hcp Y in P63/mmc, +0.75% uniaxial strain along [11-20] / MEAM (force field) / volume 33.3 Å³/atom; vs experimental value: unstrained Y (P63/mmc): volume 33.18 Å³/atom (diffraction)
SnGe9Si2 in #156, +2.4% (0001) biaxial strain / PBEsol / volume 24.2 Å³/atom
RuNi3Ge2Si2 in #6 / MACE-MPA-0 (machine-learned potential) / volume 13.3 Å³/atom
Mn3Ni3SbP2 in #174, +1.2% (0001) biaxial strain / PBE / volume 12.8 Å³/atom
4H-BaRuO3 in P63/mmc, +3% biaxial strain in the (0001) plane / PBEsol / volume 13.7 Å³/atom; vs experimental value: unstrained BaRuO3 (R-3m): volume 13.78 Å³/atom (diffraction)
InGa2BP4 in #156 / PET-OMat-S (machine-learned potential) / volume 19.8 Å³/atom
PtAl4 in #68 / PET-OMat-S (machine-learned potential) / volume 17.8 Å³/atom
sodium lanthanum titanate (NaLaTi2O6) in #121, -1.2% (001) biaxial strain / MS2 / volume 11.3 Å³/atom
argutite (germanium(IV) oxide) / PBEsol / volume 9.4 Å³/atom; vs experimental value: volume 9.26 Å³/atom (diffraction)
MnP-type iron(III) phosphide in #62, -3% (010) biaxial strain / PET-OMat-S (machine-learned potential) / volume 11.1 Å³/atom; vs experimental value: unstrained FeP (Pnma): volume 11.80 Å³/atom (diffraction)
CrW3C2N2 in #42, -2.4% (001) biaxial strain / SevenNet-0 (machine-learned potential) / volume 9.9 Å³/atom
Ga3Al3As5Sb in #156 / PBE / volume 24.7 Å³/atom